- HZO (space group P2_1, no. 4), SL with (m, n) = (2, 2): GGA-PBEsol atomic volume 11.1 Å³/atom
- tetragonal LaC2 (space group I4/mmm): GGA-PBEsol atomic volume 16.5 Å³/atom; vs lab value: volume = 16.95 Å³/atom (diffraction)
- Al2SeSBrCl (space group Pm), 2 + 2 superlattice: rev-vdW-DF2 atomic volume 25.4 Å³/atom
- Cu2SnSb (space group P-6m2): r²SCAN atomic volume 19.0 Å³/atom
- Au4In4BiSb (space group P-3m1), 2 + 2 superlattice: PET-MAD-S 1.6 (machine-learned potential) atomic volume 24.3 Å³/atom
- Mo2Ta (space group Fd-3m, no. 227): PET-OMat-S (machine-learned potential) atomic volume 17.2 Å³/atom
- B4SbAsP2 (space group Pm), 2 + 2 superlattice: HSE atomic volume 13.5 Å³/atom
- Ti3Hf3Te4Se2 (space group R32, no. 155), SL with (m, n) = (1, 1): PET-MAD-S 1.6 (machine-learned potential) atomic volume 21.0 Å³/atom
- Cu2ScLuSi2 (space group P-3m1, no. 164), SL with (m, n) = (1, 1): GGA-PBEsol atomic volume 16.2 Å³/atom
- Ga6CdLiCa2 (space group P-4m2, no. 115), SL with (m, n) = (1, 1): GGA-PBEsol atomic volume 19.7 Å³/atom
- beta-dichromium nitride: r²SCAN atomic volume 9.5 Å³/atom; vs lab value: volume = 9.97 Å³/atom (diffraction)
- GaNbTaC (space group Pc, no. 7), SL with (m, n) = (2, 2): r²SCAN atomic volume 14.3 Å³/atom
- Ga4Co4CaSr (space group F222, no. 22), SL with (m, n) = (1, 1): HSE atomic volume 17.5 Å³/atom
- CdTlAu2Sc4 (space group P4/mmm, no. 123), SL with (m, n) = (2, 2): HSE atomic volume 21.1 Å³/atom
- TaSi2 (space group Fddd): GGA-PBEsol atomic volume 14.4 Å³/atom; vs lab value: TaSi2 (P6422): volume = 14.47 Å³/atom (diffraction)
- B2 rhodium aluminide (space group Pm-3m, no. 221): OFR2 atomic volume 13.1 Å³/atom
- LaZnSi (space group I41md): GGA-PBEsol atomic volume 21.7 Å³/atom
- cubic NbBaO3: SCAN+rVV10 atomic volume 13.7 Å³/atom; vs lab value: volume = 13.18 Å³/atom (diffraction)
- Rh2VMn (space group P4/mmm, no. 123), SL with (m, n) = (3, 3): GGA-PBEsol (remark: not the ground state) atomic volume 13.1 Å³/atom
- Ta2WAl (space group P4/mmm): r²SCAN atomic volume 16.8 Å³/atom
- CoPdMnNi (space group R3m), 1 + 1 superlattice: r²SCAN (remark: doubtful) atomic volume 12.9 Å³/atom
- delafossite copper aluminum oxide (space group R-3m, no. 166): rigid-ion Morse (force field) atomic volume 9.8 Å³/atom; vs lab value: volume = 10.04 Å³/atom (diffraction)
- Sn2Pd5Ag5 (space group Pmma, no. 51), SL with (m, n) = (2, 2): r²SCAN atomic volume 16.9 Å³/atom
- Al3CuPtRu (space group Cmmm, no. 65), SL with (m, n) = (2, 2): PET-OMat-S (machine-learned potential) atomic volume 13.9 Å³/atom
- Zr2Al3 (space group Fdd2): MACE-MPA-0 (machine-learned potential) atomic volume 18.6 Å³/atom
- CuBSeS (space group I212121), 1 + 1 superlattice: GGA-PBEsol atomic volume 15.1 Å³/atom
- Cr3Co (space group Pm-3n): r²SCAN atomic volume 11.1 Å³/atom
- AuAgCa4O6 (space group C2/m, no. 12), SL with (m, n) = (1, 1): SevenNet-l3i5 (machine-learned potential) atomic volume 14.3 Å³/atom
- PbFCl-type BaFI: r²SCAN atomic volume 29.2 Å³/atom; vs lab value: volume = 28.74 Å³/atom (diffraction)
- CuInSeS (space group Pmm2), 1 + 1 superlattice: GGA-PBEsol atomic volume 22.4 Å³/atom
- SnSc4GeS2 (space group P2/m, no. 10), SL with (m, n) = (1, 1): PET-MAD-S 1.6 (machine-learned potential) (remark: doubtful: it relaxed to a cell whose proportions differ from the given one's by over 8%) atomic volume 20.3 Å³/atom
- Nb2SeS (space group Pmm2), 1 + 1 superlattice: SOGGA atomic volume 16.1 Å³/atom